{"formula": "HfTi₅Rh₈In₂", "sg": "P2/m", "xc": "r2SCAN", "volume per atom [Å³/atom]": 15.5}
{"formula": "PuIn", "sg": "P4/mmm", "xc": "r2SCAN", "volume per atom [Å³/atom]": 26.1}
{"formula": "Ir₂NiGe₄", "sg": "C2/m", "xc": "MACE-MPA-0 (machine-learned potential)", "volume per atom [Å³/atom]": 17.0}
{"formula": "HgGeSb₂", "sg": "I4̄2d", "xc": "GAM", "volume per atom [Å³/atom]": 34.8}
{"formula": "Pt₂Pd₈MgInGe₂", "sg": "I4/mmm", "xc": "PET-OMat-S (machine-learned potential)", "volume per atom [Å³/atom]": 16.4}
{"formula": "B19 WIr", "sg": "Pmma", "xc": "r2SCAN", "volume per atom [Å³/atom]": 15.0, "measured": "volume = 14.78 Å³/atom (diffraction)"}
{"formula": "Sc₄AsPSb₂", "sg": "P4/mmm", "xc": "HSE06", "volume per atom [Å³/atom]": 22.5}
{"formula": "Zr6ON3", "sg": "R3", "xc": "MACE-MPA-0 (machine-learned potential)", "volume per atom [Å³/atom]": 14.6}
{"formula": "HfMoSb₄", "sg": "Cm", "xc": "PBEsol", "volume per atom [Å³/atom]": 22.4}
{"formula": "LiCuIn4As2S4", "sg": "Pmn21", "xc": "PET-OMat-S (machine-learned potential)", "volume per atom [Å³/atom]": 24.7}
{"formula": "Mn", "sg": "P6/mmm", "xc": "PET-OMat-S (machine-learned potential)", "volume per atom [Å³/atom]": 10.8, "measured": "Mn (I-43m): volume = 12.21 Å³/atom (298 K, diffraction)"}
{"formula": "Cu₂GeSTeSe", "sg": "P1", "xc": "r2SCAN", "volume per atom [Å³/atom]": 22.1}